(1 0 0)-oriented orthorhombic MgFeF4 surface (Cmmm), 6.7 Å thick film / GGA-PBEsol / specific surface energy 0.5 J/m2
orthorhombic tungsten tetraboride (Immm), neutral tungsten vacancy (VW), biaxial ε_∥ = +1.5% on (001), 40 atoms/cell / optB88-vdW / density of electronic states g(E) within roughly 0.4 eV on either side of the Fermi level 0.195 states/eV per atom
hexagonal MoVS4 (P-6m2), neutral vanadium vacancy (Vac_V), 24-site supercell / GGA-PBE / density of electronic states g(E) within roughly 0.4 eV on either side of the Fermi level 0.296 states/eV per atom / net spin magnetic moment per cell 0.004 μ_B / largest atomic spin magnetic moment 0.000 μ_B
(1 1 1)-oriented cubic strontium hydride surface (Fm-3m), 10.2 Å thick film / HSE06@PBE / theoretical direct gap E_g,dir 3.914 eV
monoclinic SnSiS2Se2 (C2), neutral silicon-on-tin antisite (SiSn), in-plane biaxial strain of +3%, (001)-oriented ({110} in the tetragonal setting), supercell size 30 atoms, elemental reference states / PET-MAD-S 1.6+D3(BJ) (machine-learned potential) / ΔE_f -0.4 eV
HfSe2, sheet / GGA-PBE / theoretical band gap E_g 0.5 eV
(1 0 1)-oriented tetragonal titanium diantimonide surface (I4/mcm), 11.0 Å thick film / MACE-MPA-0 (machine-learned potential) / specific surface energy 0.8 J/m2
(1 1 0)-oriented Pt2Mo-type MoNi2 surface, 8.4 Å thick film / GGA-PBEsol / specific surface energy 2.5 J/m2
(11-20)-oriented hexagonal ZrTiInN surface (P-6m2), 4.8 Å thick film / GGA-PBE / specific surface energy 1.6 J/m2
orthorhombic Sn2Pb2SSe2Te (Pmmm) / PET-OMat-S (machine-learned potential) / G_VRH 21.70 GPa / E_Hill 56.29 GPa / maximum zone-centre phonon frequency ω_max of the modelled cell 179.1 1/cm / Poisson's ratio ν_H in the Hill approximation 0.297 / polycrystalline longitudinal elastic wave velocity v_l 3.325 km s⁻¹ / polycrystalline transverse sound velocity 1.786 km s⁻¹
(11-20)-oriented rhombohedral ordered PbS0.75Se0.25 surface (R-3m), 4.2 Å thick film / GGA-PBEsol / EA 3.1 eV
modderite (cobalt arsenide), (0 1 0) surface, 7.0 Å thick film / LDA / density of electronic states g(E) within roughly 0.4 eV on either side of the Fermi level 0.904 states/eV per atom / largest atomic spin magnetic moment 0.000 μ_B
tetragonal Mg3ZnSe3S (P4/mmm) / GGA-PBEsol (remark: doubtful) / density of electronic states g(E) within roughly 0.4 eV on either side of the Fermi level 0.054 states/eV per atom
LiSbSe2 (P21/m), (010) surface, 17.2 Å film / revPBE+D3(BJ) (remark: doubtful: it includes the strain energy of another functional's geometry) / specific surface energy 0.4 J/m2
ScInN2 (C2/m), (100) surface, 9.7 Å film / GGA-PBE (remark: doubtful: it includes the strain energy of another functional's geometry) / specific surface energy 2.0 J/m2
cubic zinc oxide (F-43m), oxygen-site chlorine (ClO), Cl doping level: 25% / LAK (remark: doubtful: the cell isn't fully relaxed) / theoretical largest gap near E_F 0.754 eV / theoretical HOMO-LUMO energy gap ΔE_HL 0.000 eV [experimental value: undoped ZnO (zinc blende, F-43m): band gap 3.27 eV]
(1 1 0)-oriented gallium antimonide surface, 10.8 Å thick film / GGA-PBEsol / EA 4.1 eV [experimental value: electron affinity 4.06 eV (single crystal, (110) face, photoelectric threshold minus gap)]
(1 0 1)-oriented tetragonal cupric oxide surface (P42/mmc), 7.7 Å thick film / GGA-PBE / specific surface energy 0.6 J/m2
fcc cobalt / WC / density of electronic states g(E) within roughly 0.2 eV on either side of the Fermi level 1.145 states/eV per atom / average electron speed at the Fermi level 3.748 10⁵ m/s / spin polarization near the Fermi level -73.24 % / largest atomic spin magnetic moment 1.669 μ_B [experimental value: Co (cubic close-packed (fcc), nanocrystalline, Fm-3m): ordered moment 1.8 μB (film, 21.6 nm, for Co, 300 K, SQUID magnetometry)]
monoclinic BaMgMnO3 (C2), magnesium-site lithium (LiMg), substituted fraction x = 1/6 / GGA-PBE / theoretical largest gap near E_F 0.952 eV / theoretical HOMO-LUMO energy gap ΔE_HL 0.000 eV
trigonal WSeTe (P-3m1), sheet, layer number N = 1 / HSE06@PBE (remark: doubtful) / EA 3.5 eV
(0001)-oriented bismuth-I surface, 3.9 Å thick film / GGA-PBEsol / specific surface energy 0.2 J/m2 [experimental value: Bi (phase not stated): mean surface energy 0.521 J/m² (512 K, in vacuum or argon)]
(0 0 1)-oriented orthorhombic Al2Cu surface (Immm), 12.4 Å thick film / EAM (force field) / specific surface energy 1.1 J/m2
monoclinic In2AlGaN4 (Pm) / GFN1-xTB (tight binding) / Debye temperature Θ_D from the average sound velocity 353.8 K
(1 0 0)-oriented tetragonal MgHg2Te3 surface (I-4m2), 9.2 Å thick film / GGA-PBE / EA 4.2 eV
monoclinic Si4C3Ge (Cm) / GGA-PBEsol (remark: doubtful: it includes the strain energy of another functional's geometry) / E_f 0.2 eV/atom
trigonal TiAsCl (P3m1), neutral arsenic vacancy (VAs), biaxial ε_∥ = +1% on (0001), 27 atoms/cell / PBE+D3(BJ) / mean outward relaxation of the nearest neighbours around the defect 0.385 Å / greatest distance moved by any host atom 0.402 Å
C15 HfZn2 (Fd-3m) / GGA-PBE (remark: doubtful) / density of electronic states g(E) within roughly 0.4 eV on either side of the Fermi level 0.904 states/eV per atom
monoclinic SnSSe (C2/m), sheet, layer number N = 1 / PBE0@PBE / theoretical band gap E_g 2.3 eV [experimental value: SnSSe (alloy, P-3m1): band gap 1.59 eV (nanostructure, diffuse reflectance)]
hexagonal boron nitride (P-6m2), sheet, number of layers: 3 / LDA / EA 1.8 eV [experimental value: BN (cubic, F-43m): electron affinity -0.3 eV]
(11-20)-oriented rhombohedral GaAlPSb surface (R3m), 4.1 Å thick film / PET-MAD-S 1.6 (machine-learned potential) / specific surface energy 0.6 J/m2
α-tin monoxide, oxygen-site nitrogen (NO), N doping level: 25% / rev-vdW-DF2 / density of electronic states g(E) within roughly 0.4 eV on either side of the Fermi level 0.212 states/eV per atom